{"formula": "Cr2OsO6", "sg": "P4_2/mnm", "xc": "r2SCAN", "maximum local magnetic moment [μ_B]": 2.19, "saturation magnetic polarisation Js [T]": 0.00, "energy by which FM order is favored over the best competing order [meV per magnetic atom]": -84}
{"formula": "Ca2Ag2SiO5", "sg": "C2", "case": "treated as non-magnetic", "xc": "r2SCAN", "atomic volume [Å³/atom]": 15.4}
{"formula": "Li2Cu2O3", "sg": "Ama2", "xc": "r2SCAN", "remark": "the magnetic order is undecided", "magnetization M [Bohr magnetons per atom]": 0.08}
{"formula": "CuZnAuS2", "sg": "R3m", "xc": "r2SCAN", "theoretical density [g/cm³]": 6.52, "formation energy with respect to competing phases [meV/atom]": 106, "cohesive energy of the solid [eV/atom]": 3.34}
{"formula": "FePd2Ga7", "sg": "I4/mmm", "xc": "r2SCAN", "theoretical density [g/cm³]": 7.61, "formation energy with respect to competing phases [meV/atom]": 57, "cohesive energy of the solid [eV/atom]": 3.53, "DOS at the Fermi level [per eV per atom]": 0.31}
{"formula": "CsSr4YAs4", "sg": "P2_1/c", "xc": "r2SCAN", "theoretical density [g/cm³]": 4.35, "formation energy with respect to competing phases [meV/atom]": 111, "cohesive energy of the solid [eV/atom]": 3.57}
{"formula": "Sc8Fe3Ru4", "sg": "Pm-3m", "case": "double counting: fixed, bands: r2scan, kelvin: 600", "xc": "r²SCAN+DMFT at 600 K with a fixed double counting", "magnetic-ion share of the DMFT DOS at the gap edge where that share is smaller (0 if gapless or if a wide band sets the gap) [%]": 0.00}
{"formula": "CoPd2TlH", "sg": "Pmmm", "case": "double counting: fixed, bands: r2scan, kelvin: 600", "xc": "r²SCAN+DMFT at 600 K with a fixed double counting, paramagnetic", "energy gap from paramagnetic DMFT [eV]": 0.0, "maximum persistent local magnetic moment along one axis in the paramagnetic state (DMFT) [μ_B]": 1.32, "highest DMFT-calculated instantaneous local moment along the quantization axis [μ_B]": 1.72}
{"formula": "Mo2Si(111) surface", "sg": "I4/mcm", "xc": "r2SCAN", "vacuum work function [eV]": 4.28}
{"formula": "CoIr", "sg": "I4_1/amd", "xc": "LDA", "spin-spiral rotation angle per unit length (generalized Bloch theorem) [° per nm]": 0}
{"formula": "Ba2Fe2Zn2As3P", "sg": "P4mm", "xc": "r2SCAN", "G-modulus [GPa]": 34, "Young's modulus [GPa]": 86}
{"formula": "Ba2GeO3", "sg": "R-3m", "xc": "r2SCAN", "theoretical density [g/cm³]": 3.01, "formation energy with respect to competing phases [meV/atom]": 244, "cohesive energy of the solid [eV/atom]": 5.03}
{"formula": "Al4Mo6O15", "sg": "R-3c", "xc": "r²SCAN+U", "theoretical density [g/cm³]": 5.84, "formation energy with respect to competing phases [meV/atom]": 26}
{"formula": "SrCdHf2O6", "sg": "Cmcm", "xc": "r2SCAN", "magnetization M [Bohr magnetons per atom]": 0.00}
{"formula": "LaCr3As3", "sg": "P2_1/m", "xc": "HSE06+D3", "maximum local magnetic moment [μ_B]": 3.40, "saturation magnetic polarisation Js [T]": 0.00}
{"formula": "Sc2BiTe", "sg": "Pbcm", "xc": "r2SCAN", "G-modulus [GPa]": 39, "Young's modulus [GPa]": 98}
{"formula": "MoAgAsS(0001) surface", "sg": "P6_3mc", "xc": "r²SCAN+rVV10", "remark": "may be polar", "surface energy σ [J m-2]": 1.01}
{"formula": "In2WN4", "sg": "Fd-3m", "case": "treated as non-magnetic", "xc": "r2SCAN", "theoretical density [g/cm³]": 8.68, "cohesive energy of the solid [eV/atom]": 4.73}
{"formula": "cubic lanthanum sesquioxide", "sg": "Ia-3", "xc": "HSE06", "computed Eg [eV]": 4.92, "observed": "La2O3 (C-form, Ia-3): optical gap = 5.6 eV (film, onset of strong absorption, UV absorption edge)"}
{"formula": "Cu4GeSi3O12", "sg": "Pmm2", "xc": "r²SCAN+U+rVV10", "theoretical density [g/cm³]": 4.43, "formation energy with respect to competing phases [meV/atom]": 40}
{"formula": "Be9BO9N", "sg": "Pmm2", "xc": "HSE06", "computed Eg [eV]": 7.30}
{"formula": "PdRuMoO6", "sg": "Pnnn", "xc": "r2SCAN", "remark": "the magnetic order is undecided", "magnetization M [Bohr magnetons per atom]": 0.00}
{"formula": "AgZnAlO3", "sg": "P21/m", "xc": "r2SCAN", "theoretical density [g/cm³]": 6.00, "formation energy with respect to competing phases [meV/atom]": 40, "cohesive energy of the solid [eV/atom]": 4.70}
{"formula": "manganese monophosphide (MnP)", "sg": "P6_3/mmc", "xc": "r2SCAN", "bulk modulus K [GPa]": 71, "observed": "MnP (MnP-type orthorhombic, Pnma): bulk modulus = 116 GPa (high-pressure diffraction)"}